Computed values

With GGA-PBEsol, we obtain for the C_N defect (next to 4 Hf and 2 Ti) in ordered Hf₀.₅Zr₀.₂₅Ti₀.₂₅N (Pmmm) (substituted fraction x = 1/16) a lattice parameter along the a axis of 3.149 Å, a unit-cell parameter b of 4.457 Å, a c of 6.299 Å, a ⟨d_NN⟩ (dopant site, 6-fold coordination) of 2.188 Å and a lattice volume change on a per-atom basis of 0.494 %.
As measured, KNa2BN2 (I4/mmm) has a = 4.236, c = 10.301 Å (X-ray powder diffraction). Calculations on KNa2BN2 (I4/mmm) with r²SCAN yield a lattice parameter along the a axis of 4.204 Å and a c of 10.26 Å.
Measurements on RhSi (P21/c) find a = 4.589, b = 4.573, c = 5.524 Å (powder, on the paper's own axes). Measurements on RhSi (cubic, P213) find a density of 8.513 g/cm³. Calculations on RhSi (P2₁/c) with GGA-PBE yield a lattice parameter along the a axis of 4.607 Å, a unit-cell parameter b of 4.596 Å, a c of 5.612 Å, a theoretical density of 8.094 g/cm^3, an average nearest-neighbor distance of 2.421 Å and a ∠(a, c) of the conventional cell of 115.2 °.
With GGA-PBE, we obtain for the Ag_Cd defect in MgZn2-type Cu₂Cd (doped with 25% silver) a lattice parameter along the a axis of 5.035 Å, a c of 8.068 Å, a ⟨d_NN⟩ (dopant site, 16-fold coordination) of 2.958 Å and a lattice volume change on a per-atom basis of -1.353 %.
In experiments on CoC2N2S2 (C2/m), a = 10.612, b = 3.709, c = 6.14 Å (1.5 K, neutron powder diffraction, on the paper's own axes) and the density is 1.955 g/cm³. Calculations on CoC₂N₂S₂ (C2/m) with r2SCAN+rVV10 yield a lattice parameter along the a axis of 10.20 Å, a unit-cell parameter b of 3.585 Å, a c of 5.927 Å, a theoretical density of 2.788 g/cm^3, an average nearest-neighbor distance of 1.400 Å and a ∠(a, c) of the conventional cell of 105.8 °.
Calculations on ordered Mg₀.₅Cd₀.₅Sc₂Al (R3̄m) with LDA yield a lattice parameter along the a axis of 4.790 Å and a c of 23.50 Å.
Calculations on YGaAlN3 (Imm2) with GGA-PBEsol yield a lattice parameter along the a axis of 3.075 Å, a unit-cell parameter b of 4.587 Å, a c of 9.241 Å, a theoretical density of 5.799 g/cm^3, an average nearest-neighbor distance of 2.083 Å and a mean interatomic distance between gallium and its 6 nearest neighbouring atoms of 2.205 Å.
With GGA-PBE, we obtain for VFeB₂ (Amm2) a lattice parameter along the a axis of 2.940 Å, a unit-cell parameter b of 3.005 Å, a c of 7.800 Å, a theoretical density of 6.187 g/cm^3, an average nearest-neighbor distance of 1.988 Å and a min. internuclear distance of 1.784 Å.
Calculations on O substituting for N (next to 2 Hf and 4 Ti) in HfTi3N4 (C2/m) (25% O) with GGA-PBEsol yield a lattice parameter along the a axis of 10.03 Å, a unit-cell parameter b of 3.035 Å, a c of 5.307 Å, a ⟨d_NN⟩ (dopant site, 6-fold coordination) of 2.232 Å and a lattice volume change on a per-atom basis of 0.693 %.
With r²SCAN, we obtain for As substituting for Se in Cd3BeS3Se (R3m) (1 in 4) a lattice parameter along the a axis of 7.985 Å, a c of 9.991 Å, an average distance from the impurity site to its closest neighbour of 2.260 Å and a lattice volume change on a per-atom basis of 0.011 %.
With GGA-PBEsol, we obtain for the Se_I defect in BaScO₂I (C2/c) (substituted fraction x = 1/6) a lattice parameter along the a axis of 6.011 Å, a unit-cell parameter b of 13.77 Å, a c of 5.622 Å, a ⟨d_NN⟩ (dopant site, 21-fold coordination) of 3.942 Å and a lattice volume change on a per-atom basis of -0.825 %.
As measured, TiGe2 (Fddd) has a = 8.618, b = 5.037, c = 8.796 Å (powder XRD, on the paper's own axes). With r²SCAN, we obtain for C54 TiGe2 (Fddd) a lattice parameter along the a axis of 5.044 Å, a unit-cell parameter b of 8.623 Å and a c of 8.736 Å.